DFT results

Formula	Symmetry	Theory	Remark	Result	experiment
D023 ZrAl3	I4/mmm	HSE06+D3	-	lattice parameter a 3.936 angstrom; c-axis length 16.956 angstrom	a = 3.999, c = 17.283 Å
Cl4 Ta1	C2/m, no. 12	PBEsol	-	lattice parameter a 12.389 angstrom; cell parameter along the b axis 6.721 angstrom; c-axis length 8.530 angstrom; angle β between lattice vectors a and c 130.98 degrees	a = 11.898, b = 6.775, c = 8.145 Å (diffraction cell quoted from ICSD 402406, on the paper's own axes)
zircon-type LuPO4	I4_1/amd, no. 141	r2SCAN+rVV10	-	lattice parameter a 6.769 angstrom; c-axis length 5.947 angstrom	a = 6.783, c = 5.947 Å (diffraction)
CsCl-type ScIr	-	AM05	-	lattice parameter a 3.185 angstrom	a = 3.206 Å (diffraction)
Fe1 Ti1	Pm-3m, no. 221	revPBE+D3	-	lattice parameter a 2.905 angstrom	a = 2.976 Å (superlattice lines not definitely detectable, X-ray diffraction)
alpha-ThSi2-type LaSi2	I4_1/amd, no. 141	SCAN	-	lattice parameter a 4.383 angstrom; c-axis length 13.549 angstrom	a = 4.31, c = 13.8 Å (β, α-ThSi2 type)
Ga1 Hf1 Pd2	Fm-3m, no. 225	PBE+D3	-	lattice parameter a 6.358 angstrom	-
Ba1 S5 Sn2	Pccn, no. 56	optB88-vdW	-	lattice parameter a 6.743 angstrom; cell parameter along the b axis 10.776 angstrom; c-axis length 11.341 angstrom	a = 6.674, b = 10.607, c = 11.394 Å (293 K, diffraction, on the paper's own axes)
Fe2 Mg1 O4	Imma, no. 74	vdW-DF-cx	-	lattice parameter a 5.849 angstrom; cell parameter along the b axis 5.954 angstrom; c-axis length 8.267 angstrom	-
Sc2Al	P63/mmc	LDA	-	lattice parameter a 4.795 angstrom; c-axis length 6.004 angstrom	a = 4.888, c = 6.166 Å (Ni2In type, powder, X-ray diffraction)
B4C	Cm	r2SCAN+D4	-	lattice parameter a 8.738 angstrom; cell parameter along the b axis 5.588 angstrom; c-axis length 5.042 angstrom; angle β between lattice vectors a and c 118.88 degrees	-
fluorite CdF2	Fm-3m, no. 225	PBE0	-	lattice parameter a 5.413 angstrom	a = 5.388 Å
helvine (Be3Mn4Si3O12S)	-	rVV10	-	lattice parameter a 8.306 angstrom	a = 8.29 Å (helvite, approximate, natural mineral)
Cu3Au-type PdAu3	-	vdW-DF2	-	lattice parameter a 4.274 angstrom	-
Cu1 La1 O1 Se1	P4/nmm, no. 129	PBE+D3	-	lattice parameter a 4.034 angstrom; c-axis length 8.646 angstrom	a = 4.067, c = 8.797 Å (powder, X-ray diffraction)
Er3Al5O12	Ia-3d	r2SCAN+D4	-	lattice parameter a 11.905 angstrom	a = 11.993 Å (garnet)
Sc5 Si3	P6_3/mcm, no. 193	optB86b-vdW	-	lattice parameter a 7.858 angstrom; c-axis length 5.783 angstrom	a = 7.861, c = 5.812 Å (cell quoted from ICSD entry 23932)
jamesonite (Pb4FeSb6S14)	-	r2SCAN+rVV10	-	lattice parameter a 4.045 angstrom; cell parameter along the b axis 19.165 angstrom; c-axis length 15.622 angstrom; angle β between lattice vectors a and c 91.82 degrees	-
dhcp La	P6_3/mmc, no. 194	LDA	-	lattice parameter a 3.595 angstrom; c-axis length 11.507 angstrom	a = 3.77, c = 12.16 Å (α, hexagonal, 293 K)
chalcopyrite LiGaTe2	I-42d, no. 122	HSE06	-	lattice parameter a 6.377 angstrom; c-axis length 11.821 angstrom	a = 6.338, c = 11.701 Å (chalcopyrite, 300 K, powder XRD)
CaFe4Sb12 skutterudite	-	r2SCAN+rVV10	-	lattice parameter a 9.154 angstrom	a = 9.159 Å (polycrystal, powder X-ray diffraction)
anti-ReO3 Cu3N	-	PBE	-	lattice parameter a 3.827 angstrom	a = 3.807 Å (ReO3 type)
Ni1 Si3 Y1	Cmmm, no. 65	r²SCAN	-	lattice parameter a 3.924 angstrom; cell parameter along the b axis 20.924 angstrom; c-axis length 3.956 angstrom	a = 3.93, b = 21.021, c = 3.96 Å (single crystal, single-crystal X-ray diffraction, on the paper's own axes)
FeTe2O5Br	P21/c	LDA	it relaxed far from the starting structure	lattice parameter a 13.320 angstrom; cell parameter along the b axis 6.440 angstrom; c-axis length 13.848 angstrom; angle β between lattice vectors a and c 112.65 degrees	-
CrCl2	Pnnm	revPBE+D3	D3 may have made this false	lattice parameter a 5.726 angstrom; cell parameter along the b axis 6.408 angstrom; c-axis length 3.403 angstrom	a = 5.974, b = 6.624, c = 3.488 Å (diffraction, on the paper's own axes)
CuAl2O4 spinel	-	AM05	-	lattice parameter a 8.088 angstrom	a = 8.09 Å (H1_1 (spinel type), diffraction)
Br2 Cu1 O2 Sr2	I4/mmm, no. 139	r2SCANh	-	lattice parameter a 3.971 angstrom; c-axis length 17.977 angstrom	a = 3.991, c = 17.136 Å (single crystal, single-crystal X-ray diffraction)
Ga1 N1 Ti2	P6_3/mmc, no. 194	r2SCAN+rVV10	-	lattice parameter a 2.990 angstrom; c-axis length 13.222 angstrom	a = 3 Å (hexagonal)
Ca3Fe2Si3O12	Ia-3d	r²SCAN	-	lattice parameter a 12.065 angstrom	a = 12.058 Å (diffraction)
C1 Cs1 N1 S1	Pnma, no. 62	PBE0	-	lattice parameter a 8.197 angstrom; cell parameter along the b axis 6.490 angstrom; c-axis length 8.420 angstrom	a = 7.978, b = 6.332, c = 8.332 Å (diffraction, on the paper's own axes)
B4 La1	P4/mbm, no. 127	LDA	-	lattice parameter a 7.212 angstrom; c-axis length 4.126 angstrom	a = 7.325, c = 4.181 Å (UB4 type, single crystal, 293 K, X-ray diffraction)
Si1 Th1	Pnma, no. 62	r2SCANh	-	lattice parameter a 7.934 angstrom; cell parameter along the b axis 4.149 angstrom; c-axis length 5.927 angstrom	a = 7.88, b = 4.15, c = 5.89 Å (diffraction, on the paper's own axes)